Computed values

Within DFT (PBEsol), TiWRu$_3$Co$_2$Ni (I2$_1$2$_1$2$_1$) (at p = 4 GPa) is found to have a density of states within about 0.4 eV of the Fermi energy of 0.967 states/eV per atom.
Within DFT (LDA), RhSn2 (Fddd) is found to have a density of states within about 0.4 eV of the Fermi energy of 0.465 states/eV per atom.
Within HSE03, In$_5$AlP$_3$Sb$_3$ (Amm2) is found to have a density of states within about 0.4 eV of the Fermi energy of 0.306 states/eV per atom.
Within HSE12s, VMoB$_3$ (Cmcm) is found to have a density of states within about 0.4 eV of the Fermi energy of 0.293 states/eV per atom.
La3Cu7Pd2 (R-3m) was studied in hybrid DFT (HSE06), where its density of states within about 0.4 eV of the Fermi energy equals 0.429 states/eV per atom.
Within vdW-DF2, WPt$_6$Ti$_5$ (Cmmm) is found to have a density of states within about 0.4 eV of the Fermi energy of 0.865 states/eV per atom.
Within vdW-DF2, Ta$_4$CoNi$_3$Si$_4$ (Pmm2) is found to have a density of states within about 0.4 eV of the Fermi energy of 0.443 states/eV per atom.
Within DFT (PBEsol), Zn$_7$S$_3$SeTe$_3$ (R3m) is found to have a density of states within about 0.4 eV of the Fermi energy of 0.233 states/eV per atom.
Fe$_5$B$_2$Si (I4/mcm) was studied in r2SCAN-L, where its density of states within about 0.4 eV of the Fermi energy equals 0.717 states/eV per atom, its spin polarization P close to the Fermi level equals -39.57 % and its largest local magnetic moment (spin contribution) equals 2.333 μB.
CrAu$_4$ (I4/m) (up-up-down magnetic order) was studied in LDA (VWN), where its density of states within about 0.4 eV of the Fermi energy equals 0.532 states/eV per atom, its spin polarization P close to the Fermi level equals 11.78 %, its largest local magnetic moment (spin contribution) equals 3.438 μB and its E − E(FM start) equals -17.85 meV per Cr atom. When CrAu4 (Au4X structure, I4/m) is measured, the ordered moment is 3.2 μB (for Cr, literature magnetic measurement).
Within rev-vdW-DF2, tantalum ditelluride (TaTe$_2$) (P6$_3$/mmc) is found to have a density of states within about 0.4 eV of the Fermi energy of 0.620 states/eV per atom.
Within DFT (r2SCAN), ordered Zr$_{0.5}$Ti$_{0.5}$MnCo (P$\bar{4}$m2) (remark: doubtful) is found to have a density of states within about 0.4 eV of the Fermi energy of 0.869 states/eV per atom, a spin polarization P close to the Fermi level of -12.93 % and a largest local magnetic moment (spin contribution) of 2.180 μB.
Pt$_4$Rh$_2$NiAl$_7$ (C2/m) was studied in HISS, where its density of states within about 0.4 eV of the Fermi energy equals 0.307 states/eV per atom.
Within DFT (PBEsol), La$_9$Co$_2$NiBi$_3$ (P$\bar{3}$m1) (uniaxial [1$\bar{1}$00] strain of +2.4%) (remark: doubtful: the cells may differ in a second way, such as a distortion that only some of them made, so their differences needn't come from the stated change) is found to have a density of states within about 0.4 eV of the Fermi energy of 0.983 states/eV per atom.
Fe2InSi (P4/mmm) (spins alternating (110) planes) was studied in DFT (PBEsol) (remark: doubtful: the average over energy may be far from the value at the Fermi level itself, and can even change the other way), where its density of states within about 0.4 eV of the Fermi energy equals 1.187 states/eV per atom.
Cd$_2$SnS$_3$ (C2/m) (Immm ordering) was studied in vdW-DF3-opt2, where its density of states within about 0.4 eV of the Fermi energy equals 0.128 states/eV per atom.
HfTa$_3$Nb$_4$ (I4$_1$/amd) was studied in DFT (r2SCAN), where its density of states within about 0.4 eV of the Fermi energy equals 1.397 states/eV per atom and its ΔE vs. P4/mmm order equals -2.780 meV atom⁻¹.
Within DFT (PBEsol), Cr$_3$Hf$_2$Ta$_3$C$_8$ (P2/m) is found to have a density of states within about 0.4 eV of the Fermi energy of 0.490 states/eV per atom, a spin polarization P close to the Fermi level of 31.49 %, a G$_H$ of 191.7 GPa, an aggregate Young's modulus Y (VRH) of 468.9 GPa, a largest local magnetic moment (spin contribution) of 1.644 μB and a Hill-averaged Poisson ratio of 0.223.
Within DFT (PBEsol), CZTS (Cu$_2$ZnSnS$_4$) (Aem2) is found to have a density of states within about 0.4 eV of the Fermi energy of 0.263 states/eV per atom and a ΔE vs. I$\bar{4}$2m order of 71.77 meV atom⁻¹.
AuBi$_2$F$_8$ (C2/m) was studied in DFT (PBEsol), where its density of states within about 0.4 eV of the Fermi energy equals 0.095 states/eV per atom.
Within rev-vdW-DF2, NbW$_3$SSe$_7$ (P3m1) (at p = 3 GPa) is found to have a density of states within about 0.4 eV of the Fermi energy of 0.240 states/eV per atom.
Within r2SCAN+SOC, ordered Be$_2$Hf$_{0.25}$Zr$_{0.75}$ (Fmmm) is found to have a density of states within about 0.4 eV of the Fermi energy of 0.595 states/eV per atom.
pyrite-type lithium superoxide was studied in DFT (LDA), where its density of states within about 0.4 eV of the Fermi energy equals 1.169 states/eV per atom.
Within DFT (PBEsol), PtPd$_2$Cu$_9$ (I4/mmm) (I4/mmm ordered phase, 56% dissimilar pairs) is found to have a density of states within about 0.4 eV of the Fermi energy of 0.405 states/eV per atom and a ΔE vs. P4/mmm order of -1.555 meV atom⁻¹.
Fe$_2$Ni$_3$Ge (P$\bar{3}$m1) was studied in DFT (LDA) (remark: doubtful: the cells may differ in a second way, such as a distortion that only some of them made, so their differences needn't come from the stated change), where its density of states within about 0.4 eV of the Fermi energy equals 0.944 states/eV per atom, its spin polarization P close to the Fermi level equals -23.57 % and its largest local magnetic moment (spin contribution) equals 2.476 μB.
Fe$_2$Pt$_3$Ni$_7$ (C2/m) was studied in r2SCAN+rVV10, where its density of states within about 0.4 eV of the Fermi energy equals 0.746 states/eV per atom, its spin polarization P close to the Fermi level equals -59.40 % and its largest local magnetic moment (spin contribution) equals 3.312 μB.
Within r2SCAN+D3(BJ), NbW3Se7Te (P3m1) is found to have a density of states within about 0.4 eV of the Fermi energy of 0.259 states/eV per atom, a G$_H$ of 30.28 GPa, an aggregate Young's modulus Y (VRH) of 75.15 GPa, an elastic stiffness c11 of 154.1 GPa, an elastic stiffness c12 of 49.48 GPa and an elastic stiffness c13 of 11.49 GPa.
Within DFT (r2SCAN), In$_6$AsS$_4$ (Cmcm) (remark: doubtful: it relaxed to a cell whose proportions differ from the given one's by over 8%) is found to have a density of states within about 0.4 eV of the Fermi energy of 0.222 states/eV per atom.
NbCo$_6$Ti$_5$ (Cmmm) (at p = 8 GPa) was studied in DFT (r2SCAN) (remark: doubtful: the average over energy may be far from the value at the Fermi level itself, and can even change the other way), where its density of states within about 0.4 eV of the Fermi energy equals 0.654 states/eV per atom.
Ti$_8$NiHg$_3$ (P4/mmm) (lattice fixed to that of Ti$_8$NiZn$_3$) was studied in DFT (r2SCAN), where its density of states within about 0.4 eV of the Fermi energy equals 0.849 states/eV per atom.
Within HISS, Fe$_5$Co$_6$In (Immm) (+0.8% (001) biaxial strain) is found to have a density of states within about 0.4 eV of the Fermi energy of 0.170 states/eV per atom, a spin polarization P close to the Fermi level of 26.52 % and a largest local magnetic moment (spin contribution) of 3.341 μB.
InGaAl10N10As2 (P1) (+1% uniaxial strain along [100]) was studied in DFT (r2SCAN), where its density of states within about 0.4 eV of the Fermi energy equals 0.034 states/eV per atom, its elastic strain energy equals 0.657 meV atom⁻¹ and its σ (uniaxial, tension positive) equals 1.805 GPa.